Simulation summary

Task: estimate the GGA-PBE result for Ti7NbN8 (space group No. 12) (remark: doubtful: it includes the strain energy of another functional's geometry).
Answer: energy of formation -1.60 eV per atom

In the lab, SrZrO3 (Pnma) at ambient pressure shows a volume of 13.79 Å³/atom (diffraction).
Task: estimate the r²SCAN result for SrZrO3 (space group No. 221) (at 20 GPa).
Answer: volume 13.0 Å³ per atom

Task: estimate the GGA-PBE result for 2H delafossite CuInO2.
Answer: shear modulus (Hill average) 36.23 GPa, Young's modulus (Hill average) 98.75 GPa, elastic constant C11 162.9 GPa, elastic constant C12 68.32 GPa and elastic constant C13 93.12 GPa

Task: estimate the SevenNet-0 (machine-learned potential) result for fluorite-type PtGa2 (-0.8% biaxial strain in the (001) plane) (remark: without LO-TO splitting).
Answer: top optical phonon 140 cm⁻¹

Task: estimate the CHGNet 0.3.0 (machine-learned potential) result for Ga2NAs (space group No. 160).
Answer: volume 17.4 Å³ per atom

Q: What does GGA-PBEsol give for Al2AsBi (space group No. 115)?
A: The bulk modulus is 54 GPa.

Q: What does SevenNet-0 (machine-learned potential) give for CoCuGe2 (space group No. 31) (+1% biaxial strain in the (100) plane)?
A: The volume is 14.0 Å³ per atom.

Task: estimate the GGA-PBE result for LaMn2NiIn6 (space group Pmmn).
Answer: energy of formation -0.14 eV per atom

Task: estimate the rVV10 result for TiGaCl6 (space group R3).
Answer: elastic constant C44 5.88 GPa, largest spin moment on one atom 0.629 μB and Poisson's ratio (Hill average) 0.282

Task: estimate the rev-vdW-DF2 result for TiMo2ReTe8 (space group No. 187).
Answer: energy of formation -0.22 eV per atom

Task: estimate the GGA-PBE result for ZrSiC2 (space group No. 8) (-1% uniaxial strain along [001]).
Answer: volume 12.2 Å³ per atom

Q: What does r²SCAN give for Cd2TiSnO6 (space group No. 146) (+1.6% biaxial strain in the (0001) plane, other dimensions held) (remark: doubtful)?
A: The energy relative to the unstrained cell is 8.076 meV/atom.